Compound & Symmetry & Case & Functional & Remark & Highest Γ-point phonon frequency [cm⁻¹] & expt. \\
\hline
α-Sn & Fd-3m & +3% biaxial strain in the (001) plane & PBE & without LO-TO splitting & 167 & Sn (diamond cubic (alpha-Sn), Fd-3m): highest zone-centre phonon 198 cm⁻¹ (film, 300 K, Raman spectroscopy) \\
D022 titanium trialuminide & I4/mmm, no. 139 & (001)-plane biaxial strain: -0.75% & EAM (force field) & doubtful: it relaxed to a cell whose proportions differ from the given one's by over 8%; without LO-TO splitting & 387 & - \\